We ran HSEsol on TiVGe (I4/mmm) (+0.5% uniaxial strain along [100]) and found that its calculated energy band gap is 0.00 eV.

When Cd2Pb2SSe3 (P3m1) is calculated with r2SCAN, the volume is 32.4 Å3/atom.

When NiAs-type ScTe (-1% biaxial strain in the (11-20) plane) is calculated with HISS, the density of states within about 0.2 eV of the Fermi energy is 0.440 states/eV per atom, the strain energy per atom is 1.988 meV per atom and the mean biaxial stress (tension positive) is -1.311 GPa.

We ran r2SCAN on Sc2Cu2Zn (Immm) and found that its ρ_calc is 5.623 g/cm^3, its mean nearest-neighbour (NN) spacing is 2.532 Å, its a is 4.126 Å, its b is 5.250 Å, its lattice constant c is 7.699 Å and its avg. NN distance at the Cu site (10 neighbors) is 2.707 Å.

We ran HSE06 on Na3Hg2In3Te8 (P-4) and found that its a is 6.914 Å, its lattice constant c is 12.59 Å, its ρ_calc is 5.063 g/cm^3, its mean nearest-neighbour (NN) spacing is 2.856 Å, its minimum first-shell distance around In is 2.801 Å and its maximum distance from In to its first-shell neighbors is 2.805 Å.

When NbOCl2Br (C2/m) (at 2 GPa) is calculated with r²SCAN+D3(BJ) (remark: without LO-TO splitting), the highest optical phonon frequency at Γ is 417 cm^-1.

We ran WC on ScIn2N3 (P3m1) (remark: doubtful) and found that its harmonic mean of the directional hole effective masses is 0.693 mₑ.

When MgYNO (Pmc2_1) is calculated with PBEsol, the εs is 15.4.

When PbZrO3 (Imma) is calculated with PET-MAD-S 1.6+D3(BJ) (machine-learned potential), the volume is 14.0 Å3/atom. Experimentally, PbZrO3 (Pbam) has a volume of 14.27 Å³/atom (100 K, diffraction).

We ran r2SCAN on BaSrNb2O6 (Fm-3m) and found that its volume is 13.5 Å3/atom.

When Hf5TiIn2 (C222) is calculated with PET-OMAD-S (machine-learned potential), the vt (polycrystal) is 2.049 km s⁻¹ and the Debye temperature ΘD from the average sound velocity is 248.4 K.

When Sn2Si2CGe3 (Amm2) (at 4 GPa) is calculated with HSE12, the volume is 20.4 Å3/atom.

We ran rVV10 on Hg2Zn3SSe4 (R3m) (remark: doubtful: it includes the strain energy of another functional's geometry) and found that its E_form is -0.44 eV/atom.

We ran r2SCAN on NaAg3TiSe4 (P-43m) and found that its lowest optical phonon frequency at Γ (imaginary shown as negative) is 29.53 cm^-1, its direction-averaged optical dielectric constant is 5.521, its long-wavelength index of refraction (isotropic average) is 2.350 and its linear birefringence (e-ray index minus o-ray index) is 0.000.

We ran LDA on Ga2SnTe (I-42d) (remark: without LO-TO splitting) and found that its highest optical phonon frequency at Γ is 248 cm^-1.

We ran EV93 on BeZn3S2TeSe (Amm2) and found that its direction-averaged optical dielectric constant is 6.119 and its long-wavelength index of refraction (isotropic average) is 2.474.